First-principles data

Formula & Symmetry & System & Functional & Remark & Computed band gap [eV] & measured \\
\hline
Ti3Ni2In & P4/mmm & - & HISS & - & 0.00 & - \\
Si4C3Ge & P-43m & at 1.5 GPa & hybrid DFT (HSE06) & - & 0.00 & - \\
Ca2YS3 & P-3m1 & +3% uniaxial strain along [0001], other dimensions held & mBEEF & - & 0.00 & - \\
Hf3NbC4 & Pm-3m & fixed Hf3ZrC4 cell & HSE03 & - & 0.00 & - \\
InFeF6 & P-1 & -1% uniaxial strain parallel to [11-20] & PBEsol0 & - & 5.84 & - \\
AgAl & Cmcm & fixed AgSn cell & hybrid DFT (HSE06) & doubtful: it relaxed to a cell whose proportions differ from the given one's by over 8% & 0.00 & - \\
ZrCo2P2 & P-3m1 & at p = 4.5 GPa & mBEEF & - & 0.00 & - \\
W6PtAl & Pm-3 & fixed Nb6PtAl cell & hybrid DFT (HSE06) & - & 0.00 & - \\
MgLa2SnO6 & R-3 & +0.8% uniaxial strain parallel to [0001] & hybrid DFT (HSE06) & - & 6.01 & - \\
silicon diselenide (SiSe2) & I-42d & at p = 3 GPa & DD-RSH-CAM & - & 3.18 & SiSe2 (phase not stated) at ambient pressure: band gap 2.4 eV \\
HgSnSe & Cmme & at 6 GPa & hybrid DFT (HSE06) & - & 0.00 & - \\
Al4PAsSb2 & R3m & - & mBJ & - & 1.16 & - \\
InAlSe3 & Cc & - & DFT (PBEsol) & - & 1.14 & - \\
NiAg2In & I4/mmm & fixed AuAg2In cell & DFT (PBEsol) & - & 0.00 & - \\
SbAsTe2Se & Cm & - & HSE06+D3(BJ) & - & 0.61 & - \\
lanthanum copper oxysulfide (LaCuOS) & P4/nmm & - & DFT (r2SCAN) & - & 1.93 & band gap 3.1 eV (ZrCuSiAs type) \\
GaScO3 & R3c & - & DD-r²SCANH & - & 6.78 & - \\
RuNiMgGa & F-43m & fixed RuNiZnGa cell & DFT (r2SCAN) & - & 0.00 & - \\
SnWMoTe6 & Cm & - & HISS & - & 0.00 & - \\
WMo2Pt & P42/mmc & fixed TiMo2Pt cell & hybrid DFT (HSE06) & - & 0.00 & - \\
SrMg2Bi2 & I4/mmm & biaxial ε∥ = -2%, (001) plane & MN12-SX & - & 0.86 & - \\
CdHg2ZnTeS3 & Amm2 & strained +4.5% in shear between [010] and [001] & hybrid DFT (HSE06) & - & 0.88 & - \\
RbCs2As & Fm-3m & - & hybrid DFT (HSE06) & - & 0.84 & - \\
B1 sodium fluoride & - & biaxial ε∥ = -3%, (111) plane & hybrid DFT (HSE06) & - & 8.80 & unstrained NaF (Fm-3m): band gap 11.5 eV \\
BaAgP & P-6m2 & -1.5% uniaxial strain parallel to [0001] & rSCAN & - & 0.27 & - \\
2H-molybdenum ditelluride & - & - & hybrid DFT (HSE06) & - & 1.20 & band gap 0.83 eV (2H hexagonal) \\
In3AlAs4 & R3m & +2.4% uniaxial strain parallel to [11-20] & DFT (r2SCAN) & - & 0.39 & - \\
KSrSCl & R3m & - & hybrid DFT (HSE06) & - & 4.28 & - \\
LuInO3 & P21/m & - & DD-RSH-CAM+SOC & - & 5.24 & - \\
KNa3C4N4 & Fmm2 & - & hybrid DFT (HSE06) & - & 6.81 & - \\
BaMnPF & P4/nmm & - & PBEsol+DMFT & - & 1.58 & - \\
L12 Pt3Ni & Pm-3m & +4.5% shear strain between [110] and [001] & DFT (PBEsol) & - & 0.00 & - \\